Calculated properties

Calculations on Sc4Te3Se (Cmmm, #65) with GGA-PBEsol yield a density of states within about 0.4 eV of the Fermi level of 0.611 states/eV per atom.
With TM, we obtain for La2AuCu (Pmc21) (remark: doubtful: it includes the strain energy of another functional's geometry) a formation energy of -0.38 eV per atom.
Calculations on SrPbGe2O6 (Fm-3m, #225) (-0.75% uniaxial strain along [111]) with r²SCAN yield an energy relative to the unstrained cell of 0.844 meV/atom and a uniaxial stress, positive in tension of -2.884 GPa.
Calculations on CrAg5 (Cmmm, #65) with MACE-MPA-0 (machine-learned potential) yield a shear modulus (Hill average) of 30.31 GPa, a Young's modulus (Hill average) of 81.61 GPa, a Poisson's ratio (Hill average) of 0.346, a longitudinal speed of sound in a polycrystal of 3.748 km/s, a transverse speed of sound in a polycrystal of 1.817 km/s and an elastic Debye temperature of 232.7 K.
With GGA-PBEsol, we obtain for PdPb (Pnma, #62) a reflectance at 589 nm of 63.78 %, a refractive index at 589 nm of 2.445, an extinction coefficient at 589 nm of 3.890, a refractive index at 193 nm of 1.032 and an extinction coefficient at 193 nm of 1.901.
With r2SCAN+D3(BJ), we obtain for C4H9NO2Se (P-1, #2) (+0.5% uniaxial strain along [010]) a lattice constant a of 5.182 Å, a lattice constant b of 5.491 Å, a lattice constant c of 11.44 Å, a density of 2.006 g/cm³, a mean distance to the nearest neighbour of 1.152 Å and a shortest distance from Se to its first shell of neighbours of 1.467 Å.
Calculations on Mg2AgO6I (R3, #146) with GGA-PBEsol yield a theoretical smallest direct gap of 0.443 eV.
With B3LYP, we obtain for Pb3ZrTi2O9 (Pm, #6) (+2.4% uniaxial strain along [001], other dimensions held) a theoretical band gap of 3.79 eV.
Calculations on TaHf2S3Se3 (Cm) with vdW-DF-C09 (remark: doubtful: it includes the strain energy of another functional's geometry) yield a formation energy of -1.40 eV per atom.
Calculations on orthorhombic lanthanum lutetium oxide with r2SCAN+D4 yield a theoretical band gap of 4.81 eV. Measurements on LaLuO3 (Pnma) find an optical gap of 5.6 eV (at an unstated temperature, on a single crystal).
Calculations on Al7N5P2 (I-4m2) with vdW-DF2 yield a density of states within about 0.4 eV of the Fermi level of 0.066 states/eV per atom.
With mTASK, we obtain for α-gallium sesquioxide (R-3c, #167) (+6.75% shear strain between [11-20] and [1-100]) a median energy of the optical transitions of 12.48 eV.